Computed values

Formula  Space group  Case  Functional  Computed bandgap [eV]  measured
rhombohedral IrCo$_{2}$AgAl$_{4}$  R$\bar{3}$m  on the lattice of IrCo2NiAl4  PBEsol+DMFT  0.00  -
NiO  Pca21  on the lattice of SnO  PBEsol+DMFT  2.24  unstrained NiO (rocksalt, Fm-3m): band gap = 3.8 eV (reflectance)
W2CrSe4Te2  P3m1  +1.5% biaxial strain in the (0001) plane  GW (G₀W₀@PBE)  0.75  -
Hf2Ta5  I4/mmm  -  r2SCAN+rVV10  0.00  -
rhombohedral In$_{6}$C$_{3}$N$_{2}$  R$\bar{3}$m  -  PBEsol  0.00  -
C6H18AlCl3N2  Pnma, #62  -  SCAN+rVV10  6.44  -
C10H8N2S2  P21/c  -  DSH  5.05  -
monoclinic C$_{2}$H$_{6}$Br$_{2}$SSe  P2$_{1}$/c  -  DD-r2SCANH  4.26  -
trigonal BaBe$_{2}$CdB$_{2}$O$_{6}$F$_{2}$  P$\bar{3}$  on the lattice of BaBe2ZnB2O6F2  HSE06  6.62  -
triclinic C$_{6}$H$_{5}$BrN$_{2}$  P$\bar{1}$  -  HSE06+D3  3.03  -
MoRh  Pmma  -  HSE06  0.00  MoRh (phase not stated): band gap = 0 eV (a metal, no gap)
tetragonal NdOI  P4/nmm  -  HSE06+D3(BJ)  3.45  -